Simulation summary

Compound  Space group  Case  Functional  Remark  Result  observed
cubic LiSrZrNbO6  F-43m, cubic  -  SevenNet-l3i5 (machine-learned potential)  without LO-TO splitting  maximum zone-center phonon frequency (no LO-TO splitting) 875 cm⁻¹  -
AgSbF2Br2  P4mm  +1% biaxial strain in the (001) plane, other dimensions held  PBE+D3(BJ)  -  density of states within about 0.2 eV of the Fermi energy 0.067 states/eV per atom; E(ε) − E(0) 0.884 meV atom⁻¹; mean in-plane stress σ∥ (positive = tensile) 0.846 GPa  -
3R-tungsten disulfide  R3m, rhombohedral  at 0.5 GPa  PET-OMAD-S+D3(BJ) (machine-learned potential)  -  V/N 16.3 Å^3/atom  WS2 (R3m) at ambient pressure: volume = 17.74 Å³/atom (diffraction)
BiSb3Se4Te2  -  2D sheet, +0.8% biaxial strain in its plane  HSE06@PBE  -  calculated band gap Eg 1.22 eV  -
MgFeO2  R-3m  -1.6% biaxial strain in the (0001) plane  GGA-PBEsol  -  lattice strain Δd/d0 of the (0001) planes 1.234 %  -
zinc-blende FeN  F-43m  -0.8% uniaxial strain along [110]  PET-OMat-S (machine-learned potential)  -  V/N 9.4 Å^3/atom  unstrained FeN (F-43m): volume = 9.99 Å³/atom (diffraction)
BaSrTiRuO6  P4mm  -0.75% biaxial strain in the (110) plane  vdW-DF2  doubtful  magnetization M 0.04 μB/atom  -
monoclinic Mo3Fe3AlGe  Pm, monoclinic  -  SCAN  -  density of states within about 0.2 eV of the Fermi energy 0.534 states/eV per atom; spin polarization ratio near the Fermi energy -9.91 %; maximum site-projected spin moment 2.552 μ_B  -